{"compound": "MgZrRhIn", "space_group": "F-43m", "method": "HSEsol", "V/N [A^3/atom]": 17.4}
{"compound": "Hf3SnS5Se3", "space_group": "P3m1", "method": "r2SCAN+rVV10", "V/N [A^3/atom]": 23.7}
{"compound": "CaNi4In2Sn", "space_group": "R-3m", "method": "HSE06 hybrid DFT", "V/N [A^3/atom]": 16.8}
{"compound": "Pb2CoNbO6", "space_group": "Fm-3m", "method": "GGA-PBEsol", "V/N [A^3/atom]": 11.7}
{"compound": "PtTeSe4", "space_group": "C2/m", "method": "r2SCAN+rVV10", "V/N [A^3/atom]": 24.7}
{"compound": "Rb2CdPbTe4", "space_group": "I-42m", "method": "GGA-PBEsol", "V/N [A^3/atom]": 35.4}
{"compound": "Nb2Si2CGe3", "space_group": "Cmm2", "method": "PET-MAD-S 1.6 (machine-learned potential)", "V/N [A^3/atom]": 17.5}
{"compound": "Hf2VSe4Te2", "space_group": "C2/m", "system": "at 1.5 GPa", "method": "r2SCAN+D3(BJ)", "V/N [A^3/atom]": 24.4}
{"compound": "FrKGaAgCl6", "space_group": "F-43m", "method": "GGA-PBEsol", "V/N [A^3/atom]": 25.7}
{"compound": "PuCo3C", "space_group": "Pm-3m", "method": "GGA-PBEsol", "V/N [A^3/atom]": 11.6}
{"compound": "SrIn4Ge3", "space_group": "P4/mmm", "method": "GGA-PBEsol", "V/N [A^3/atom]": 25.2}
{"compound": "Cs2NaCoC6N6", "space_group": "Fm-3m", "system": "+1.2% biaxial strain in the (001) plane", "method": "r2SCAN meta-GGA", "V/N [A^3/atom]": 20.4}
{"compound": "ordered In0.6Ga0.4N", "space_group": "I-4m2", "method": "GGA-PBEsol", "V/N [A^3/atom]": 13.7}
{"compound": "FrKScAgCl6", "space_group": "F-43m", "method": "PET-MAD-S 1.6 (machine-learned potential)", "V/N [A^3/atom]": 28.2}
{"compound": "Tl2NbO3F", "space_group": "I4mm", "method": "r2SCAN meta-GGA", "V/N [A^3/atom]": 16.9}
{"compound": "MgAl2S4", "space_group": "R-3m", "method": "DFT-LDA", "V/N [A^3/atom]": 20.0, "experimental value": "MgAl2S4 (Pnma): volume = 19.10 Å³/atom (diffraction)"}